Compound, Space group, Theory, net magnetic moment μ [μB/atom], experimental value
triclinic BiVSiO₆, P1, r2SCAN+rVV10, 0.00, -
tetragonal Y₃In₂, P4/mbm, DFT-r2SCAN, 0.00, -
rucklidgeite (PbBi₂Te₄), -, r2SCAN+rVV10, 0.00, -
tetragonal Zn₂OS, I4̄2d, DFT-r2SCAN, 0.00, -
rhombohedral Ca₄HfAs₄, R3̄m, DFT-r2SCAN, 0.00, -
monoclinic AgCrF₇, P2₁/m, r2SCAN+U+rVV10, 0.00, -
V4Pd21, I4/m, DFT-r2SCAN, 0.26, -
triclinic YAu₃O₃, P1, DFT-r2SCAN, 0.01, -
spinel manganese thiochromite, Fd3̄m, DFT-r2SCAN, 0.86, "net moment = 0.176 μB/atom (roughly, in a non-collinear structure of the Yafet–Kittel type, at 1.8 K, by SQUID magnetometry, on a single crystal)"
orthorhombic AgRuS₃, Pnma, r2SCAN+rVV10, 0.00, -
hexagonal ScMgCF, P6₃mc, DFT-r2SCAN, 0.00, -
orthorhombic Zn₂S₃, C222₁, r2SCAN+rVV10, 0.00, -